Calculated properties

We ran PET-OMAD-S (machine-learned potential) on In2AlPSb2 in No. 156 (with the lattice vectors of In2GaPSb2) (remark: without LO-TO splitting) and found that its highest Γ-point phonon frequency is 318 cm^-1. When cobalt(II) selenide in No. 194 (+1% uniaxial deformation along [0001]) is calculated with CHGNet 0.3.0 (machine-learned potential) (remark: doubtful: it relaxed to a cell whose proportions differ from the given one's by over 8%), the V/N is 14.3 A^3/atom. As measured, unstrained CoSe (P63/mmc) has a volume of 15.12 Å³/atom (diffraction). We ran r2SCAN on In2NSb in R3m (-0.75% uniaxial strain along [11-20]) and found that its ⟨ε_⊥⟩ is 0.245 %. We ran r2SCAN+rVV10 on PdPtGeSi in No. 6 (-2.4% uniaxial deformation along [001]) and found that its computed energy band gap is 0.00 eV.